Computed values

BaSrTi2O6 (BST50) in Pm, ε_[100] = +3%, uniaxial
functional: LDA
computed minimum direct energy gap: 2.381 eV
expt.: BaSrTi2O6 (alloy, Pm-3m): smallest direct gap = 3.96 eV (film, optical transmittance)

AlN (aluminum nitride) in P63/mmc
functional: LDA
computed minimum direct energy gap: 2.831 eV
expt.: AlN (F-43m): smallest direct gap = 5.93 eV (film, spectroscopic ellipsometry)